Calculations on LuScInF7 (space group Amm2) with PBEsol yield a hole effective mass (harmonic mean over directions) of 3.344 m_0 and a highest Γ-point phonon frequency of the simulation cell of 520.5 cm-1. Calculations on Ti6AlGaC2 (space group Fm-3m) with BEEF-vdW yield a DOS within ~0.4 eV of EF of 0.706 states/eV per atom, a highest Γ-point phonon frequency of the simulation cell of 689.2 cm-1 and an E_mix (ref. Ti3AlC and Ti3GaC, both Pm-3m) of 0.333 meV atom⁻¹. With HSE06, we obtain for Ag6InSb (space group P-6m2) (remark: doubtful: it includes the strain energy of another functional's geometry) a heat of formation of -0.04 eV/atom. With PET-MAD-S 1.6 (machine-learned potential), we obtain for TaNbGa2 (space group Pm) a V/N of 16.4 Å³ per atom. With Hartree-Fock, we obtain for SrTa2O6 (space group C2/m) (+2.4% shear strain between [100] and [010]) a calculated minimum direct band gap of 14.51 eV. In experiments on unstrained SrTa2O6 (orthorhombic, Pnma), the band gap is 4.4 eV. With HSE12s, we obtain for CdLa3O (space group Pm-3m) (-1% uniaxial strain along [110]) an E(ε) − E(0) of 0.849 meV atom⁻¹ and a stress along the uniaxial loading direction (positive for tension) of -0.991 GPa. Calculations on BaSb2Te4 (space group R-3m) with optB86b-vdW (remark: doubtful: the gap is so narrow that the bands may be inverted) yield an effective mass of electrons of 0.12 m_0. With LDA, we obtain for the Co-Cu-Sn compound CoCuSn2 (space group I-4m2) a total magnetic moment per atom of 0.09 μB/atom. With vdW-DF2, we obtain for wurtzite cadmium(II) selenide (remark: doubtful: the gap is so narrow that the bands may be crossed or inverted) a calculated minimum direct band gap of 0.080 eV. As measured, it has a band gap of 1.74 eV (hexagonal). Calculations on ordered Zr0.5Ti0.5GeO4 (space group Immm) (external pressure of 5 GPa) with PBEsol (remark: without LO-TO splitting) yield a highest phonon wavenumber at q = 0 (without LO–TO splitting) of 833 cm-1. Calculations on magnesium orthogermanate (space group Imma) (in the unit cell of Mg2SiO4) with HSE06 (remark: without LO-TO splitting) yield a highest phonon wavenumber at q = 0 (without LO–TO splitting) of 867 cm-1. In the lab, unstrained Mg2GeO4 (Fd-3m) shows a highest zone-centre phonon of 777 cm⁻¹ (powder, Raman). Calculations on Zn2Si2PSb3 (space group C2) with MACE-MPA-0 (machine-learned potential) (remark: without LO-TO splitting) yield a highest phonon wavenumber at q = 0 (without LO–TO splitting) of 383 cm-1. With PET-MAD-S 1.6 (machine-learned potential), we obtain for ordered ZnSnAs1.5Sb0.5 (space group C2) a G_VRH of 30.26 GPa, a VRH-averaged elastic modulus E of 76.60 GPa, a Poisson's ratio (Hill) of 0.266, a longitudinal acoustic velocity (polycrystalline average) of 4.134 km s⁻¹, a shear sound speed (polycrystalline) of 2.335 km s⁻¹ and a θD from elastic constants of 258.6 K. Calculations on the Ta-Ni-Cu compound TaNi2Cu (space group Pmmm) with PBEsol (remark: without LO-TO splitting) yield a highest phonon wavenumber at q = 0 (without LO–TO splitting) of 250 cm-1. With LDA, we obtain for ordered In0.5Al0.5P0.5As0.5 (space group Pmm2) (-0.75% uniaxial strain parallel to [001]) a V/N of 23.5 Å³ per atom. Calculations on Sr2Y2LiAgSe6 (space group Amm2) with r2SCAN0 yield a calculated minimum direct band gap of 3.492 eV. With LAK, we obtain for ScCo3B2 (scandium cobalt boride) (space group P6/mmm) a DOS within ~0.4 eV of EF of 0.528 states/eV per atom. With r²SCAN, we obtain for Mg2HgZn3O6 (space group P3m1) (remark: without LO-TO splitting) a highest phonon wavenumber at q = 0 (without LO–TO splitting) of 639 cm-1. Calculations on AgIrS2 (silver iridium sulfide) (space group P-3m1) with PBEsol (remark: without LO-TO splitting) yield a highest phonon wavenumber at q = 0 (without LO–TO splitting) of 322 cm-1. With r2SCAN+D3(BJ), we obtain for ScClI2 (space group C2/m) a V/N of 35.8 Å³ per atom. Calculations on InGa4N3Sb2 (space group R3m) with r²SCAN yield a heat of formation of -0.03 eV/atom. Calculations on TaMoAuPt (space group Pmmm) (on the lattice of TaMoRhPt) with r²SCAN (remark: without LO-TO splitting) yield a highest phonon wavenumber at q = 0 (without LO–TO splitting) of 222 cm-1. With r²SCAN, we obtain for TiMo2Al9 (space group Fmmm) a V/N of 15.0 Å³ per atom. Calculations on AgZn2AlTe4 (silver zinc aluminum telluride) (space group I-42m) with r²SCAN yield a heat of formation of -0.50 eV/atom.